DFT results

Nb2CaSrO6 [Pmn21], under uniaxial strain of +0.75% in the [010] direction by BEEF-vdW -> density of states within about 0.4 eV of the Fermi level 0.315 states/eV per atom
TlOBr [Pmmn] by r2SCAN+D3(BJ) -> bulk modulus 31 GPa
Pd2Ba2SeS3 [Ima2] by optB88-vdW (remark: doubtful: it includes the strain energy of another functional's geometry) -> energy relative to the Pm order -0.562 meV/atom
MnPt2Co3 [C2/m] by r²SCAN -> net magnetic moment 1.76 μB per atom
HfCo5 [Cmmm] by HSE06 -> density of states within about 0.2 eV of the Fermi level 0.331 states/eV per atom, spin polarisation near the Fermi level -52.18 %, largest spin moment on one atom 1.874 μB
hexagonal FeGe [P6/mmm], -1.5% uniaxial strain along [0001] by r²SCAN -> volume 14.6 Å³ per atom [measured: unstrained FeGe (P213): volume = 12.89 Å³/atom (diffraction)]
Au6In2Ag [C2/m] by PBEsol -> lattice constant a 5.060 Å, lattice constant b 14.81 Å, lattice constant c 4.934 Å, density 15.58 g/cm³, mean distance to the nearest neighbour 2.833 Å, β of the conventional cell 118.9 °
Bi2Sb4SeTe8 [Cm], +1.2% isotropic strain within the (001) plane by HSE06+D3 -> lattice constant a 22.50 Å, lattice constant b 4.327 Å, lattice constant c 11.29 Å, density 6.766 g/cm³, mean distance to the nearest neighbour 2.981 Å, shortest distance from Sb to its first shell of neighbours 2.720 Å
Ba2Hg2PBiO [Cm] by LDA (remark: doubtful: it includes the strain energy of another functional's geometry) -> formation energy -1.11 eV per atom
MgCN2 (magnesium carbodiimide) [R-3m], under uniaxial strain of -1% in the [0001] direction by PET-OMat-S (machine-learned potential) -> volume 11.2 Å³ per atom
VS (vanadium(II) sulfide) [Fm-3m] by PBEsol (remark: not the ground state) -> net magnetic moment 0.84 μB per atom
B19 PtMo, under uniaxial strain of +1% in the [100] direction by MEAM (force field) -> volume 14.9 Å³ per atom